Simulation summary

Hg3ZnS4 (110) in P-43m, cubic, outermost layer half a plane of Hg, subsurface S, from the bulk band edges
functional: r2SCAN+rVV10
ionization energy: 6.72 eV

GaAl3N4 in Pmn21, (110) surface, ending in GaN over AlN, from the bulk band edges
functional: HSE
ionization energy: 6.71 eV

HgCd2O3 (10-11) in R-3m, rhombohedral, outermost layer half a plane of O, subsurface Cd, from the bulk band edges
functional: r²SCAN
ionization energy: 5.65 eV

SrMg2V2O8 (110) in I4_1cd, tetragonal, outermost layer half a plane of O, subsurface O (out of MgV2O4), MgV2O3 (out of MgV2O4), half a plane of O and O, from the bulk band edges
functional: r²SCAN
ionization energy: 9.04 eV

antimonselite (diantimony triselenide), (100) surface, outermost layer Se, subsurface Sb, from the bulk band edges
functional: HSE
ionization energy: 5.19 eV
measured: ionisation energy = 5.13 eV (orthorhombic, Pbnm setting, (100) face, XPS valence band edge and secondary electron cut-off)

BaTiO3 (barium metatitanate) in P6_3/mmc, hexagonal, (10-11) surface, outermost layer BaO2 (out of BaO3), subsurface Ba, from the bulk band edges
functional: HSE
ionization energy: 5.17 eV

T-YTaO4 in I41/a, (001) surface, ending in 2 O over YTa, from the bulk band edges
functional: HSE
ionization energy: 8.60 eV

NiFeO(PO4) in Pnma, orthorhombic, (001) surface, outermost layer 2 O, subsurface Fe, from the bulk band edges
functional: HSE
ionization energy: 7.68 eV

SiNF in Pmn21, (010) surface, ending in F over Si, from the bulk band edges
functional: HSE
ionization energy: 9.25 eV

BaCoOS (100) in Cmcm, orthorhombic, outermost layer BaCoOS, subsurface BaCoOS, from the bulk band edges
functional: r²SCAN
ionization energy: 3.87 eV

Pr2TiO5 in Pnma, (110) surface, ending in half a plane of O over Pr, Pr, Ti, 3 O, 3 O, Ti, Pr, Pr, 4 O and Pr, from the bulk band edges
functional: HSE
remark: 4f levels left out
ionization energy: 6.54 eV

Zr2SeS3 (100) in C2/m, monoclinic, outermost layer Se, subsurface 3 S, from the bulk band edges
functional: HSE
ionization energy: 6.63 eV
measured: ZrS1.5Se0.5 (alloy, P-3m1): ionisation energy = 6.74 eV ((001) face, photoemission threshold)

Li2(BH4)(NH2) in R-3, rhombohedral, (11-20) surface, outermost layer H, subsurface 2 H and Li, from the bulk band edges
functional: HSE
ionization energy: 6.59 eV

ilmenite-type magnesium metagermanate (01-12), outermost layer O, subsurface O and Mg, from the bulk band edges
functional: HSE
ionization energy: 8.02 eV

K4B10O15(OH)4 (110) in C2/c, monoclinic, outermost layer half a plane of O, subsurface H, O (out of B2O5), B (out of KB2OH), O (out of 3 O), half a plane of B, 2 O (out of 3 O), KBOH (out of KB2OH), B2O4 (out of B2O5), BH, B, half a plane of O and K2BO3, from the bulk band edges
functional: HSE
ionization energy: 8.48 eV

Na2Cu2ZrS4 (010) in C2/m, monoclinic, outermost layer Na2Cu2ZrS4, subsurface Na2Cu2ZrS4, from the bulk band edges
functional: r²SCAN
ionization energy: 3.68 eV